Computed values

1. BaRh2Cu3 (P6/mmm), on the lattice of BaRh2Zn3: r2SCAN+SOC theoretical VBM–CBM gap 0.00 eV
2. TaNi2Si2 (I4/mmm): N12 lowest optical phonon frequency at Γ (imaginary shown as negative) 135.6 1/cm
3. Al3PSb2 (Imm2), +1.5% (001) biaxial strain: PET-OMat-S (machine-learned potential) E_strain 3.302 meV/atom, avg. in-plane stress (+ = tension) 1.290 GPa
4. CaZn2Al (R-3m): HSE12 theoretical VBM–CBM gap 0.00 eV
5. Au2InGaS4 (I-4): SCAN0 theoretical Eg (direct) 1.414 eV
6. ScAlN2 (P-4m2), +2% biaxial strain in the (110) plane, other dimensions held: PET-MAD-S 1.6+D3(BJ) (machine-learned potential) E_strain 10.95 meV/atom, avg. in-plane stress (+ = tension) 6.841 GPa
7. CdS (P4_2/mnm): GAM mean electronic dielectric constant ε∞ 5.232, mean long-wavelength refractive index 2.287; vs measured: CdS (wurtzite, P63mc): electronic permittivity = 5.2 (averaged), refractive index = 2.529
8. CdHgZn3S3Te2 (Cm): r2SCAN+rVV10 ΔEf -0.64 eV atom⁻¹
9. In3Sn2PbSb3 (R3): hybrid DFT (HSE06) theoretical VBM–CBM gap 0.00 eV
10. YVN2 (R-3m): PET-OMAD-S (machine-learned potential) (remark: without LO-TO splitting) highest phonon wavenumber at q = 0 (without LO–TO splitting) 620 1/cm
11. SiO2 (C2), -0.75% [100] uniaxial strain: DFT (r2SCAN) volume 17.0 Å³ per atom; vs measured: unstrained SiO2 (P3121): volume = 12.58 Å³/atom (diffraction)
12. Mg3MoP4 (Pmn21), -1% uniaxial strain along [100]: B1WC theoretical Eg (direct) 1.608 eV
13. Nb2SnS2Se4 (P3m1): rVV10 volume 23.1 Å³ per atom
14. WSi5C6 (P3m1): DFT-LDA ΔEf -0.07 eV atom⁻¹
15. Sr3CaN2Br2 (Pm): PET-OMAD-S (machine-learned potential) shear sound speed (polycrystalline) 2.650 km/s, ΘD (elastic) 308.4 K
16. ZnSbInS4 (Imma): PET-MAD-S 1.6+D3(BJ) (machine-learned potential) (remark: without LO-TO splitting) highest phonon wavenumber at q = 0 (without LO–TO splitting) 345 1/cm
17. RuB (I4_1md): hybrid DFT (HSE06) volume 9.9 Å³ per atom
18. Li3PTe4 (I-43m): hybrid DFT (HSE06) theoretical VBM–CBM gap 0.00 eV
19. InGa4P5 (R3m), -2% [0001] uniaxial strain: optB88-vdW theoretical Eg (direct) 1.006 eV
20. ScIn2BN4 (C2/m): DFT (r2SCAN) ΔEf 0.01 eV atom⁻¹
21. HfPt2Ga (P63/mmc): WC theoretical VBM–CBM gap 0.00 eV
22. MgZn4SeTe4 (Imm2): MACE-MPA-0 (machine-learned potential) volume 29.3 Å³ per atom
23. SrAs2Se4 (P1): DFT (r2SCAN) reciprocal of the direction-averaged inverse hole effective mass 1.065 m_0, maximum phonon frequency at Γ (simulation cell) 282.3 1/cm
24. Zn2SiO4 (I-42m): DFT (r2SCAN) reciprocal of the direction-averaged inverse hole effective mass 1.757 m_0